Within BEEF-vdW, vanadium dioxide (P63mc) is found to have a volume of 11.8 Å³/atom. When VO2 (P21/c) is measured, the volume is 9.79 Å³/atom (diffraction). Within HSE06, mercuric telluride (P42/mnm) ((001)-plane biaxial strain: +0.5%) is found to have a volume of 37.7 Å³/atom. Experiment gives unstrained HgTe (F-43m) a volume of 33.50 Å³/atom (diffraction). sodium peroxide (P-6m2) was studied in r2SCAN, where its volume equals 12.5 Å³/atom. As measured, NaO (P-62m) has a volume of 12.40 Å³/atom (diffraction). wurtzite beryllium telluride ((0001)-plane biaxial strain: +1.2%) was studied in PBEsol, where its volume equals 22.5 Å³/atom. Ti2TaSn (Ama2) was studied in r2SCAN, where its volume equals 18.1 Å³/atom. Within LDA, sodium diselenide (Cmce) is found to have a volume of 21.8 Å³/atom. ordered In0.5Al0.5P (P3m1) (P = 2 GPa) was studied in r2SCAN, where its volume equals 22.4 Å³/atom. Within r2SCAN, CdLaZnIn2 (I4mm) is found to have a volume of 24.3 Å³/atom. Within PBEsol, MgZrRu4 (F-43m) is found to have a volume of 15.7 Å³/atom. Within HSE06, Ga2BAlN3As (Pm) is found to have a volume of 11.8 Å³/atom. Within rigid-ion Morse (force field), MgZnSnO4 (Imma) is found to have a volume of 11.5 Å³/atom. alpha-gallia ((10-10)-plane biaxial strain: -3.6%) was studied in BLYP, where its volume equals 10.1 Å³/atom. Experiment gives unstrained Ga2O3 (C2/m) a volume of 10.44 Å³/atom (273 K, diffraction). Within r2SCAN+D3(BJ), CaCdRuZn3 (R3m) is found to have a volume of 16.8 Å³/atom. antiperovskite La3InO (Pm-3m) was studied in r2SCAN+SOC, where its volume equals 26.3 Å³/atom. TiCo2Pt (P4/mmm) (-1.5% biaxial strain in the (001) plane) was studied in r2SCAN+rVV10 (remark: doubtful), where its volume equals 12.6 Å³/atom. Co9Cu2Pd (Immm) was studied in MACE-MPA-0 (machine-learned potential), where its volume equals 11.6 Å³/atom.